DFT results

LaZnSn (space group #187), compare: structure by PBEsol -> volume calculated with the PBEsol functional 25.39 Å³ per atom, PBEsol formation energy -0.650 eV/atom
Cu2O (space group Pn-3m), compare: mixture by PBEsol -> volume calculated with the PBEsol functional 12.55 Å³ per atom, PBEsol formation energy -0.380 eV/atom; vs experiment: volume 12.97 Å³/atom (diffraction), formation enthalpy -173.1 kJ/mol (298.15 K)
Ti3O5 (space group C2/m), compare: mixture by PBEsol -> volume calculated with the PBEsol functional 10.46 Å³ per atom, PBEsol formation energy -3.049 eV/atom; vs experiment: Ti3O5 (Cmcm): volume 10.77 Å³/atom (diffraction); Ti3O5 (β): formation enthalpy -585 kcal/mol (298 K)
SmAg4In (space group #216), compare: mixture by PBEsol (remark: 4f levels left out) -> volume calculated with the PBEsol functional 19.70 Å³ per atom, PBEsol formation energy -0.277 eV/atom
LiTlO2 (space group #141), compare: structure by PBEsol -> volume calculated with the PBEsol functional 11.93 Å³ per atom, PBEsol formation energy -1.164 eV/atom
Cr7B10 (space group #65), compare: elements by PBEsol -> volume calculated with the PBEsol functional 7.70 Å³ per atom, PBEsol formation energy -0.496 eV/atom, maximum local magnetic moment (PBEsol) 0.00 μ_B
Cs2Li4Mo3O12 (space group P1), compare: elements by PBEsol -> volume calculated with the PBEsol functional 18.78 Å³ per atom, PBEsol formation energy -2.173 eV/atom
Li3BN2 (space group P21/c), compare: elements by PBEsol -> volume calculated with the PBEsol functional 9.19 Å³ per atom, PBEsol formation energy -0.869 eV/atom; vs experiment: Li3BN2 (P42/mnm): volume 9.45 Å³/atom (diffraction); Li3BN2 (phase not stated): formation enthalpy -534.5 kJ/mol, or -0.9233 eV/atom (298 K, oxide melt solution calorimetry)
CrB3P5 (space group #156), compare: mixture by PBEsol -> volume calculated with the PBEsol functional 12.38 Å³ per atom, PBEsol formation energy -0.425 eV/atom
Ba2BiTaO6 (space group R-3), compare: mixture by PBEsol -> volume calculated with the PBEsol functional 15.53 Å³ per atom, PBEsol formation energy -2.618 eV/atom
monoclinic Cu2SiS3, compare: mixture by PBEsol -> volume calculated with the PBEsol functional 17.05 Å³ per atom, PBEsol formation energy -0.490 eV/atom
Ba2BC2N2(CN) (space group #8), compare: mixture by PBEsol -> volume calculated with the PBEsol functional 17.95 Å³ per atom, PBEsol formation energy -0.336 eV/atom
YZr3Si4 (space group Pmma), compare: mixture by PBEsol -> volume calculated with the PBEsol functional 18.10 Å³ per atom, PBEsol formation energy -0.972 eV/atom
Be4ReN5 (space group Cc), compare: mixture by PBEsol -> volume calculated with the PBEsol functional 8.49 Å³ per atom, PBEsol formation energy -0.727 eV/atom
CdI2-type MnO2, compare: structure by PBEsol -> volume calculated with the PBEsol functional 12.01 Å³ per atom, PBEsol formation energy -1.654 eV/atom, maximum local magnetic moment (PBEsol) 2.47 μ_B; vs experiment: MnO2 (P42/mnm): volume 9.30 Å³/atom (diffraction); MnO2 (TiO2 type): formation enthalpy -520 kJ/mol
ZnTi(BO3)2 (space group R-3), compare: mixture by PBEsol -> volume calculated with the PBEsol functional 9.06 Å³ per atom, PBEsol formation energy -2.439 eV/atom
Zr4IrSi4 (space group #12), compare: mixture by PBEsol -> volume calculated with the PBEsol functional 16.82 Å³ per atom, PBEsol formation energy -1.071 eV/atom
Ti7Ni16Si6 (space group #225), compare: mixture by PBEsol -> volume calculated with the PBEsol functional 11.86 Å³ per atom, PBEsol formation energy -0.701 eV/atom
NbNTe (space group #129), compare: mixture by PBEsol -> volume calculated with the PBEsol functional 18.24 Å³ per atom, PBEsol formation energy -0.655 eV/atom, maximum local magnetic moment (PBEsol) 0.00 μ_B
tetragonal MnCuAs (space group P4/nmm), compare: mixture by PBEsol -> volume calculated with the PBEsol functional 13.48 Å³ per atom, PBEsol formation energy -0.027 eV/atom, maximum local magnetic moment (PBEsol) 2.92 μ_B
NaMnF4 (space group #12), compare: structure by PBEsol -> volume calculated with the PBEsol functional 13.19 Å³ per atom, PBEsol formation energy -2.545 eV/atom, maximum local magnetic moment (PBEsol) 3.10 μ_B; vs experiment: NaMnF4 (P21/c): volume 12.78 Å³/atom (diffraction)
Cs2PdBr3Cl (space group #38), compare: mixture by PBEsol -> volume calculated with the PBEsol functional 39.41 Å³ per atom, PBEsol formation energy -1.275 eV/atom
RbNdBeO3 (space group #194), compare: mixture by PBEsol (remark: 4f levels left out) -> volume calculated with the PBEsol functional 15.55 Å³ per atom, PBEsol formation energy -2.578 eV/atom
Na6Si2O6(O2) (space group #1), compare: mixture by PBEsol -> volume calculated with the PBEsol functional 12.43 Å³ per atom, PBEsol formation energy -2.019 eV/atom